zinc-blende indium monophosphide [F$\bar{4}$3m] ((001) in-plane biaxial strain of -0.75%) was studied in DFT-LDA, where its calculated smallest direct gap equals 0.440 eV. Measurements on unstrained InP (F-43m) find a band gap of 1.35 eV (300 K). PtS [P42/mmc] was studied in PW91, where its calculated smallest direct gap equals 0.452 eV. When PtS (P42/mmc) is measured, the band gap is 0.64 eV (tetragonal, B17, polycrystal, thermal gap, p-type). rutile tin(IV) oxide ((001) in-plane biaxial strain of +1.5%) was studied in GW (G0W0@PBE), where its calculated smallest direct gap equals 2.070 eV. Experimentally, unstrained SnO2 (P42/mnm) has a band gap of 3.5 eV (approximate). 3C-carborundum [F$\bar{4}$3m] ((001) in-plane biaxial strain of -3.6%) was studied in PBEsol+D3(BJ), where its calculated smallest direct gap equals 4.453 eV. When unstrained SiC (cubic, F-43m) is measured, the smallest direct gap is 6.0 eV (300 K). rutile GeO2 [P42/mnm] (+0.5% biaxial strain in the (001) plane) was studied in GW (G0W0@PBEsol), where its calculated smallest direct gap equals 3.586 eV. Measurements on unstrained GeO2 (rutile, P42/mnm) find an optical gap of 5.35 eV (direct-allowed transition). Within GLLB-SC, stishovite (silicon(IV) oxide) (uniaxial [110] strain of +2%) is found to have a calculated smallest direct gap of 8.441 eV. When unstrained SiO2 (P42/mnm) is measured, the optical gap is 8.75 eV (single crystal, 290 K, optical absorption threshold). Within LDA (VWN), cubic BAs [F-43m] (at 9 GPa) is found to have a calculated smallest direct gap of 3.327 eV. Measurements on BAs (F-43m) at ambient pressure find a smallest direct gap of 4.12 eV (298 K, ellipsometry). B1 sodium fluoride (uniaxial [110] strain of -1%) was studied in GW (G0W0@PBEsol), where its calculated smallest direct gap equals 10.66 eV. Experimentally, unstrained NaF (NaCl structure, Fm-3m) has a band gap of 11.6 eV. sodium azide [R$\bar{3}$m] was studied in HSE06@PBE, where its calculated smallest direct gap equals 5.771 eV. SrBi2O6 [P-31m] (on the lattice of SrSb2O6) was studied in HSE06@PBE, where its calculated smallest direct gap equals 3.636 eV. Within WC, zinc-blende aluminum monophosphide is found to have a calculated smallest direct gap of 3.121 eV. In experiments on it, the smallest direct gap is 3.62 eV. Within HSE, FeSi-type osmium monosilicide is found to have a calculated smallest direct gap of 1.204 eV. Experiment gives OsSi (P213) a band gap of 0.34 eV (cubic FeSi type, 300 K).